{"formula": "rhombohedral AlBiO3", "sg": "R3c", "xc": "the study of doping limits (r²SCAN, against HSE06's band edges)", "n-type doping limit below the conduction-band bottom [eV]": 1.17, "p-type doping limit above the valence-band top [eV]": 1.01}
{"formula": "Co9Cu3O16", "sg": "C222", "xc": "r²SCAN+U", "largest atomic moment [μB]": 2.45, "magnetisation [T]": 0.00, "lead of parallel spins over the best other order [meV per magnetic atom]": -9}
{"formula": "La2Ge5", "sg": "Cmmm", "xc": "r²SCAN+rVV10", "bulk modulus [GPa]": 70}
{"formula": "Ta16Mg7BiO48", "sg": "Fmmm", "xc": "DFT-HSE06", "formation energy [eV per atom]": -2.9}
{"formula": "BeMgSi2As4", "sg": "I-4", "xc": "DFT-r2SCAN", "density [g/cm³]": 3.82, "energy above competing phases [meV/atom]": 46, "cohesive energy [eV/atom]": 3.60}
{"formula": "W2ZrO8", "sg": "P-3m1", "experiment": "W2ZrO8 (P213): density = 5.08 g/cm³", "xc": "r²SCAN+rVV10", "density [g/cm³]": 5.86, "energy above competing phases [meV/atom]": 82, "cohesive energy [eV/atom]": 6.79}
{"formula": "ZnTmCsTe3", "sg": "Cmcm", "xc": "r²SCAN+rVV10", "bulk modulus [GPa]": 24}
{"formula": "Ti3CrTe8", "sg": "R-3m", "xc": "r²SCAN+rVV10", "density [g/cm³]": 6.03, "energy above competing phases [meV/atom]": 13, "cohesive energy [eV/atom]": 3.92, "states at Fermi level [per eV per atom]": 0.29}
{"formula": "SiB3", "sg": "Imma", "experiment": "band gap = 2.0 eV (diffuse reflectance), density = 2.52 g/cm³ (orthorhombic)", "xc": "DFT-HSE06", "theoretical least direct gap [eV]": 2.18, "density [g/cm³]": 2.48, "energy above competing phases [meV/atom]": -38}
{"formula": "Ti3B3N", "sg": "Cmcm", "xc": "DFT-r2SCAN", "remark": "another defect is cheaper", "energy of the cheapest swap of two unlike atoms [eV]": 9.20}
{"formula": "Sr2Pt7ZnP3", "sg": "I-4m2", "case": "(118) surface", "xc": "DFT-r2SCAN", "surface energy [J/m²]": 1.1}
{"formula": "GaNi2Zr2Sb", "sg": "I-42d", "xc": "r²SCAN+rVV10", "energy of the cheapest swap of two unlike atoms [eV]": 0.15}
{"formula": "AlAg5(001) slab", "sg": "C2/m", "xc": "DFT-r2SCAN", "remark": "on the Ag side of (001), next to Ag", "barrier to splitting gaseous H2 in r2SCAN [eV]": 1.048, "transition-state energy for splitting H2 in r2SCAN [eV]": 1.05, "energy of H2's fragments side by side in r2SCAN [eV]": 0.32}
{"formula": "Bi4ZnPr2", "sg": "P-4m2", "xc": "r²SCAN+rVV10", "remark": "4f levels left out", "theoretical band gap [eV]": 0.0}
{"formula": "Ba3Sr2Ca4Mg3Si6O24", "sg": "P3", "xc": "DFT-r2SCAN", "volume [Å³ per atom]": 13}
{"formula": "γ-Ni", "experiment": "saturation moment per atom = 0.61 μB (fcc, 0 K)", "xc": "r²SCAN+rVV10", "net magnetic moment [μB per atom]": 0.8}
{"formula": "AlMnDy", "sg": "Imma", "xc": "DFT-r2SCAN", "spin polarisation of the current, negative for the minority spin [%]": 0.00, "lowest plasma frequency of any direction [eV]": 3.53, "highest plasma frequency of any direction [eV]": 3.89, "resistivity times mean free path [10⁻¹⁶ Ω m²]": 14.2, "resistivity times mean free path, along the best axis [10⁻¹⁶ Ω m²]": 13.8, "resistivity times mean free path, along the worst axis [10⁻¹⁶ Ω m²]": 14.7}
{"formula": "Cu4La3Si4(017) slab", "sg": "Immm", "xc": "DFT-r2SCAN", "work function [eV]": 3.5}
{"formula": "half-Heusler SnNiTh", "case": "neutral missing nickel atom, Ni-rich", "xc": "DFT-r2SCAN", "formation energy [eV]": 1.1}
{"formula": "CsBi2Br7", "sg": "P-1", "xc": "r²SCAN+rVV10", "formation energy [eV per atom]": -1.1}
{"formula": "Rh2LiSb(331) slab", "sg": "Fm-3m", "xc": "DFT-r2SCAN", "surface energy [J/m²]": 1.3}
{"formula": "CaLa2B2N4", "sg": "Immm", "case": "(110) surface", "xc": "r²SCAN+rVV10", "ionization potential [eV]": 2.3}
{"formula": "Zr3C2N", "sg": "P-3m1", "xc": "r²SCAN, harmonic", "lowest optical phonon at Γ (negative if imaginary) by r2SCAN [cm⁻¹]": 136, "highest phonon at Γ without the LO shift by r2SCAN [cm⁻¹]": 628, "lowest phonon among the waves that double the cell (negative if imaginary) by r2SCAN [cm⁻¹]": 89, "most imaginary phonon (negative, or 0 if there is none) by r2SCAN [cm⁻¹]": 0, "top of the phonon spectrum by r2SCAN [cm⁻¹]": 664, "mean phonon frequency by r2SCAN [cm⁻¹]": 362}
{"formula": "cherepanovite (RhAs)", "case": "(210) facet", "xc": "DFT-PBEsol", "work function [eV]": 5.0}